TaMo$_{2}$ [P6$_{3}$/mmc], cell parameters taken from TaCr$_{2}$
functional: vdW-DF3-opt1
D(E) averaged from about 0.4 eV below to about 0.4 eV above E$_{F}$: 0.915 states/eV per atom

Pb$_{2}$FeBiO$_{6}$ [Fm$\bar{3}$m]
functional: r2SCAN
V/N: 14 Å3/atom

Hf$_{3}$PtS$_{2}$Se$_{6}$ [P2/m]
functional: PET-OMat-S+D3(BJ) (machine-learned potential)
Voigt–Reuss–Hill shear modulus: 27.27 GPa
Hill-averaged Young's modulus: 66.81 GPa
ν (Hill average): 0.225

H3GaNF3 [Aem2], +0.75% biaxial strain in the (010) plane
functional: WC
remark: doubtful
hole conductivity effective mass (directional harmonic mean): 4.118 m0

Rh$_{6}$PdCu [C2/m], C2/m chemical order, 83% hetero-pairs
functional: r2SCAN
V/N: 14 Å3/atom

Cs2Na2HfSe4 [C222]
functional: PBEsol
V/N: 36 Å3/atom

PtPd3Ni4 [Cm], spins ferromagnetic
functional: N12
remark: doubtful: it includes the strain energy of another functional's geometry
enthalpy of formation: 0.0 eV/atom

C$_{16}$H$_{8}$Br$_{2}$As$_{2}$O$_{2}$ [P2$_{1}$/c]
functional: HSE06+D3
remark: doubtful: the cells may differ in a second way, such as a distortion that only some of them made, so their differences needn't come from the stated change
computed minimum vertical band gap: 1.239 eV

YMnOTe$_{2}$ [C2/m]
functional: PBEsol
average Y-site bond length (3 nearest neighbors): 2.235 angstrom

ilmenite-type ZnTiO3 [R-3], +1% biaxial strain in the (0001) plane
functional: HSE06
lattice strain perpendicular to the (0001) planes: -0.790 %

Ga3Te2Se2 [C2/m]
functional: PET-OMat-S (machine-learned potential)
Voigt–Reuss–Hill shear modulus: 11.62 GPa
Hill-averaged Young's modulus: 31.10 GPa
ν (Hill average): 0.338
isotropic aggregate V$_{P}$: 2.830 km/s
aggregate shear-wave velocity V$_{S}$: 1.399 km/s
Debye temperature from elastic constants: 160.2 K

Ba$_{3}$Zn$_{2}$Pb$_{2}$Si$_{2}$ [Cm]
functional: r2SCAN
enthalpy of formation: -0.5 eV/atom

MgZrGa$_{6}$ [Cm]
functional: r2SCAN
ρ: 6.426 g/cm³
avg. NN distance r$_{NN}$: 2.837 angstrom
cell parameter a: 11.88 angstrom
lattice constant b: 8.104 angstrom
cell length c: 9.090 angstrom
cell angle beta (conventional cell): 108.9 degrees

BaAlBr$_{6}$ [Fm$\bar{3}$m], at a pressure of 6 GPa
functional: PBEsol
V/N: 37 Å3/atom

V$_{3}$Pd$_{7}$ [C2/m], NSP calculation
functional: TASK
D(E) averaged from about 0.4 eV below to about 0.4 eV above E$_{F}$: 1.002 states/eV per atom

TaWCo$_{9}$Cu [R3m]
functional: SevenNet-0 (machine-learned potential)
V/N: 12 Å3/atom

YCuZnGe$_{2}$ [I4mm]
functional: PBEsol
D(E) averaged from about 0.2 eV below to about 0.2 eV above E$_{F}$: 0.280 states/eV per atom

TiMoInC [P63mc]
functional: r²SCAN+rVV10
V/N: 15 Å3/atom

monoclinic benzene (C$_{6}$H$_{6}$)
functional: rVV10
average electron effective mass: 1.41 m0

MoCu$_{2}$Al [P4/mmm]
functional: HSE06
min. optical phonon freq. at Γ (imag. as negative): 151.5 cm⁻¹

CaVS3 [Pnma]
functional: HSEsol
V/N: 18 Å3/atom

yttrium monosulphide (YS) [F$\bar{4}$3m]
functional: PBEsol
V/N: 28 Å3/atom
measured: YS (Fm-3m): volume 20.65 Å³/atom (diffraction)

Fe$_{5}$Ni$_{6}$Si [C2/m]
functional: MACE-MPA-0 (machine-learned potential)
Voigt–Reuss–Hill shear modulus: 79.77 GPa
Hill-averaged Young's modulus: 208.1 GPa
ν (Hill average): 0.304
isotropic aggregate V$_{P}$: 5.922 km/s
aggregate shear-wave velocity V$_{S}$: 3.141 km/s
Debye temperature from elastic constants: 465.9 K

RhNiAl$_{2}$ [Pmma]
functional: LDA
computed VBM–CBM gap: 0.0 eV

A15 Nb$_{3}$In, +1.5% uniaxial deformation along [110], cell otherwise fixed
functional: MS1
D(E) averaged from about 0.2 eV below to about 0.2 eV above E$_{F}$: 1.476 states/eV per atom

face-centered cubic argon, at a pressure of 3 GPa
functional: SCAN
average electron effective mass: 0.50 m0
measured: Ar (solid, Fm-3m) at ambient pressure: electron mass 0.5 m_e (from Wannier series of Xe impurity, impurity exciton spectra)

CoCu3Ti3Al [C222]
functional: EAM (force field)
remark: without LO-TO splitting
highest-frequency Γ mode without LO–TO splitting: 342 cm⁻¹

BaLaO$_{6}$I [P312]
functional: SevenNet-0 (machine-learned potential)
remark: without LO-TO splitting
highest-frequency Γ mode without LO–TO splitting: 626 cm⁻¹

Sn$_{5}$SSe$_{5}$Te$_{4}$ [P3m1], (0001) in-plane biaxial strain of +2%
functional: HSE06+D3(BJ)
D(E) averaged from about 0.4 eV below to about 0.4 eV above E$_{F}$: 0.120 states/eV per atom

HfRh5 [Cmmm], +1% biaxial strain in the (001) plane
functional: v2-sregTM
computed VBM–CBM gap: 0.0 eV

W4S2Te3Se3 [Pm]
functional: LDA
hole conductivity effective mass (directional harmonic mean): 0.902 m0

indium telluride chloride (InTeCl) [C2/m]
functional: r²SCAN+rVV10
ρ: 4.476 g/cm³
avg. NN distance r$_{NN}$: 2.549 angstrom
cell parameter a: 14.53 angstrom
lattice constant b: 4.391 angstrom
cell length c: 7.064 angstrom
cell angle beta (conventional cell): 113.8 degrees